Simulation summary

## brannerite UTi2O6
r2SCAN results
volume per atom: 13 Å^3/atom
measured: volume 12.45 Å³/atom (diffraction)

## Mg2CaZnO4 (Pmm2)
PBEsol results
volume per atom: 11 Å^3/atom

## NbRu2Fe (P4/mmm)
SevenNet-l3i5 (machine-learned potential) results
volume per atom: 15 Å^3/atom

## Hf4Zr2AlAs2 (Amm2)
PET-OMat-S (machine-learned potential) results
volume per atom: 20 Å^3/atom

## In2Ga3P3S3 (Pmm2)
vdW-DF results
volume per atom: 25 Å^3/atom

## K2Rh2Se3S (Cm)
r2SCAN results
volume per atom: 22 Å^3/atom

## Y6AsBi3Sb2 (C2)
r2SCAN results
volume per atom: 30 Å^3/atom

## Hf5TiPdSb (Pmm2)
PBEsol results
volume per atom: 19 Å^3/atom